Calculated properties

* trigonal Ti3Mo3C4 (P3m1): PET-OMat-S (machine-learned potential) atomic volume 12.3 Å^3/atom
* rhombohedral Y2O3 (yttrium oxide) (R-3c): DFT (PBEsol) atomic volume 14.3 Å^3/atom [experiment: Y2O3 (Ia-3): volume = 14.81 Å³/atom (diffraction)]
* orthorhombic Pt8Cu3AgGa4 (Immm): DFT (PBEsol) atomic volume 14.1 Å^3/atom
* C12H16CdN2S8 (C2/m), +1.6% biaxial strain in the (010) plane: rVV10 atomic volume 13.8 Å^3/atom
* monoclinic Li4Sc3InTe8 (C2/m): optB88-vdW atomic volume 26.4 Å^3/atom
* TiZrPtS6 (P3m1), at 1 GPa: rev-vdW-DF2 atomic volume 19.4 Å^3/atom
* rhombohedral Pb3CdSnTe5 (R3m), ordered, space group R3m, 29% unlike pairs: r2SCAN meta-GGA atomic volume 32.9 Å^3/atom
* trigonal HfWSe2Te2 (P3m1), P = 1.5 GPa: r2SCAN+rVV10 atomic volume 24.4 Å^3/atom
* Ni9ZnSn2 (P4/mmm): DFT (PBEsol) atomic volume 11.9 Å^3/atom
* tetragonal SrMoCO2 (P4/mmm): PET-OMAD-S (machine-learned potential) atomic volume 12.7 Å^3/atom
* YAgSSe (P21), at 4 GPa: HSE06 hybrid DFT atomic volume 21.9 Å^3/atom
* monoclinic KCN (potassium cyanide) (Cc), P = 0.5 GPa: DFT (PBEsol) atomic volume 21.5 Å^3/atom
* ScRuZn5 (P4/mmm), -2.4% biaxial strain in the (001) plane: r2SCAN+D3(BJ)-ATM atomic volume 16.2 Å^3/atom
* tetragonal Pt3Ni3GeSi2 (I-4m2), P = 2 GPa: MACE-MPA-0 (machine-learned potential) atomic volume 14.5 Å^3/atom
* orthorhombic Au3Cu (Pmmn), -1.6% isotropic strain within the (001) plane: r2SCAN meta-GGA atomic volume 16.0 Å^3/atom [experiment: unstrained Au3Cu (Pm-3m): volume = 15.58 Å³/atom (diffraction)]
* monoclinic Mg2Sn2SiO8 (C2/m): DFT (PBEsol) atomic volume 11.4 Å^3/atom
* Cs2PbSi (Cmcm): optB88-vdW (remark: doubtful: it relaxed to a cell whose proportions differ from the given one's by over 8%) atomic volume 46.7 Å^3/atom
* Rh2CuAl (P2/m): MACE-MPA-0 (machine-learned potential) atomic volume 13.6 Å^3/atom
* cubic Xe (xenon) (Im-3m), P = 1 GPa: HSE06+D3 atomic volume 55.4 Å^3/atom
* tetragonal In5GaP2As4 (P4mm): DFT (PBEsol) atomic volume 21.3 Å^3/atom
* Ti2ZrMoC4 (C2/m): r2SCAN+D3(BJ) atomic volume 10.7 Å^3/atom
* tetragonal Pt2PdFe9 (P4/mmm): DFT (PBEsol) atomic volume 12.4 Å^3/atom
* trigonal LaMnSbO6 (P312), P = 3 GPa: r2SCAN meta-GGA atomic volume 12.9 Å^3/atom
* hexagonal CrFeB4 (P6/mmm): HSE06 hybrid DFT (remark: doubtful: it relaxed to a cell whose proportions differ from the given one's by over 8%) atomic volume 8.1 Å^3/atom